Simulation summary

| Crystal | Symmetry | System | Functional | Remark | Result | experimental value |
|---|---|---|---|---|---|---|
| ZnO2 | Pa-3 | Cu substituting for Zn, 1 in 16 | M05 | doubtful | computed widest DOS gap near the Fermi level EF 3.280 eV; computed HOMO-LUMO gap 3.280 eV | ZnO2 (Pa-3): band gap = 4.6 eV (nanostructure, optical absorption) |
| HfMo₂N₃(10-10) surface | P6₃22, #182 | 4.3 Å film | r²SCAN | - | DOS within ~0.2 eV of EF 0.583 states/eV per atom | - |
| HgAl2SeTe3 | P1 | S substituting for Se, 1 in 5 | HSE06 | - | unit cell dimension a 6.113 Å; b 6.148 Å; cell length c 7.176 Å; average of the 3 shortest interatomic distances from the doping site 2.425 Å; relative change in volume per atom -0.468 % | - |
| Ti₈Al | I4/mmm, #139 | - | HSE06 | - | DOS within ~0.4 eV of EF 0.749 states/eV per atom | - |
| Mg₂RhAu | P4/mmm, #123 | - | WC | doubtful: it includes the strain energy of another functional's geometry | E_f -0.57 eV per atom | - |
| V₃Cr₂ | I4/mmm, #139 | - | optB86b-vdW | - | computed Eg 0.00 eV | - |
| YLu₂AlN | P4/mmm, #123 | - | MACE-MPA-0 (machine-learned potential) | - | ΔH_mix relative to Y₃AlN (Pm-3m) and Lu₃AlN (Pm-3m) 4.505 meV per atom | - |
| monoclinic AlNbO₄ | - | - | PBEsol+DMFT | - | largest local d moment surviving at long times in the paramagnet 0.024 μB; maximum equal-time d-shell moment 1.371 μB | - |
| Ba3Ti2SnO9 | P-3m1 | - | PBEsol | - | computed widest DOS gap near the Fermi level EF 2.543 eV; computed HOMO-LUMO gap 2.543 eV | - |
| CsK2Au2 | - | (100) film, about 10 Å thick (on the ordered crystal's own axes) | N12 | - | DOS within ~0.2 eV of EF 0.489 states/eV per atom | - |
| Zn₆S₃Se₂Te | P3m1, #156 | zinc-site copper (site 4 of 6), 1 in 18 | r2SCAN+D3(BJ) | doubtful | cell spin magnetic moment 0.363 μB; maximum spin magnetic moment on a single atom 0.141 μB | - |
| Rb2PbO3 | Pnma | - | r²SCAN | - | unit cell dimension a 6.060 Å; b 10.91 Å; cell length c 7.396 Å | a = 5.98, b = 10.8, c = 7.49 Å (diffraction, on the paper's own axes) |
| La₂Pd₂Bi | P4/mbm, #127 | neutral lanthanum monovacancy, 30-atom cell, from the pure elements | mBEEF | doubtful: it includes the strain energy of another functional's geometry | E_form 3.30 eV | - |
| Ge₅Si₅C₂ | P1, #1 | neutral germanium monovacancy (site 4 of 5), 24-atom cell, from the pure elements | HSE06 | doubtful: it includes the strain energy of another functional's geometry | E_form 1.66 eV | - |
| BaTeSe₂ | P4mm, #99 | barium-site rubidium, 1 in 8 | PBEsol | - | DOS within ~0.4 eV of EF 0.269 states/eV per atom | - |
| Zr₄SeS₃ | C2, #5 | - | SevenNet-0+D3(BJ) (machine-learned potential) | - | E_f -1.53 eV per atom | - |
| NiAu₂(110) surface | I4/mmm, #139 | 10.0 Å film | PBEsol | - | DOS within ~0.2 eV of EF 1.294 states/eV per atom | - |
| RbNaCdO2 | C2/c | - | r²SCAN | - | harmonic mean of the directional hole effective masses 1.408 m₀ | - |
| Mg₃La₂Zn₃(11-20) surface | R3m, #160 | 7.5 Å film | r²SCAN | - | computed Eg 0.00 eV | - |
| HfNiAl(10-10) surface | P-62m, #189 | 17.7 Å film | v2-sregTM | - | computed Eg 0.00 eV | - |
| VTaC₂(100) surface | C2/m, #12 | 12.9 Å film | HSE06 | - | DOS within ~0.2 eV of EF 0.303 states/eV per atom | - |
| NiCr2O4 | I41/amd | Li substituting for Ni, 1 in 4 | PBEsol | doubtful | DOS within ~0.4 eV of EF 0.473 states/eV per atom; spin polarization P close to the Fermi level 98.43 %; cell spin magnetic moment 17 μB; maximum spin magnetic moment on a single atom 2.342 μB | - |
| Mg2HgSe3 | Cc | (010) surface, 12.7 Å film | PBEsol | - | surface energy per unit area 0.35 J/m2 | - |
| Ta₃Mo₂(110) surface | I4/mmm, #139 | 9.1 Å film | r2SCAN+SOC | doubtful: it includes the strain energy of another functional's geometry | surface energy per unit area 2.76 J/m2 | - |